* TiVSi2 [No. 71], +3% [001] uniaxial strain: DFT (PBEsol) near-Fermi-level density of states (DOS, window half-width ≈ 0.2 eV) 0.638 states/eV per atom, Fermi velocity averaged over the Fermi surface 4.069 10⁵ m/s, strain energy per atom 4.357 meV per atom, uniaxial stress σ (positive in tension) 3.798 GPa
* HfZrIn6 [No. 107]: DFT (PBEsol) near-Fermi-level density of states (DOS, window half-width ≈ 0.2 eV) 0.280 states/eV per atom
* Ag2NiSn [No. 6], (001) plane strained biaxially by +2.25%: r2SCAN meta-GGA near-Fermi-level density of states (DOS, window half-width ≈ 0.2 eV) 0.391 states/eV per atom, strain energy per atom 5.638 meV per atom, mean in-plane normal stress in the tension-positive convention 2.279 GPa
* InAl2N2As [No. 156]: TPSS near-Fermi-level density of states (DOS, window half-width ≈ 0.2 eV) 0.131 states/eV per atom
* Fe3PtPd2 [No. 123]: LAK near-Fermi-level density of states (DOS, window half-width ≈ 0.2 eV) 0.592 states/eV per atom, spin polarization near E_F -62.85 %, maximum spin magnetic moment on a single atom 3.358 μ_B
* half-Heusler PdMnSb [F-43m]: r2SCAN meta-GGA near-Fermi-level density of states (DOS, window half-width ≈ 0.2 eV) 0.300 states/eV per atom, Fermi velocity averaged over the Fermi surface 8.597 10⁵ m/s, spin polarization near E_F 35.52 %, maximum spin magnetic moment on a single atom 4.190 μ_B [expt.: ordered moment 3.95 μB (for Mn, XMCD sum rules)]
* PdNiGeSi [No. 6]: DFT (PBE) near-Fermi-level density of states (DOS, window half-width ≈ 0.2 eV) 0.286 states/eV per atom
* Pt6GeSi2 [No. 189]: optB88-vdW near-Fermi-level density of states (DOS, window half-width ≈ 0.2 eV) 0.203 states/eV per atom
* WTiSi2 [No. 26]: BLYP near-Fermi-level density of states (DOS, window half-width ≈ 0.2 eV) 0.722 states/eV per atom
* AgCuAuSn [No. 216]: DFT (PBEsol) near-Fermi-level density of states (DOS, window half-width ≈ 0.2 eV) 0.223 states/eV per atom, Fermi velocity averaged over the Fermi surface 11.14 10⁵ m/s
* TiPtSTe3, sheet, +0.75% biaxial strain in its plane: DFT (PBE) (remark: doubtful) near-Fermi-level density of states (DOS, window half-width ≈ 0.2 eV) 0.220 states/eV per atom
* Ni2PtCuAl2 [No. 115], P = 20 GPa: r2SCAN meta-GGA near-Fermi-level density of states (DOS, window half-width ≈ 0.2 eV) 0.535 states/eV per atom
* Cu2PbPAs [No. 99]: DFT (PBE) near-Fermi-level density of states (DOS, window half-width ≈ 0.2 eV) 0.367 states/eV per atom
* SrCaRu2O6 [No. 121]: DFT (PBEsol) near-Fermi-level density of states (DOS, window half-width ≈ 0.2 eV) 0.611 states/eV per atom, spin polarization near E_F -20.16 %, maximum spin magnetic moment on a single atom 1.076 μ_B
* TaNbCN [No. 156]: SCAN near-Fermi-level density of states (DOS, window half-width ≈ 0.2 eV) 0.488 states/eV per atom, Fermi velocity averaged over the Fermi surface 3.947 10⁵ m/s
* Sr2CoMoO6 [Fm-3m], at 2 GPa: vdW-DF-cx near-Fermi-level density of states (DOS, window half-width ≈ 0.2 eV) 0.193 states/eV per atom, spin polarization near E_F 89.74 %, maximum spin magnetic moment on a single atom 0.964 μ_B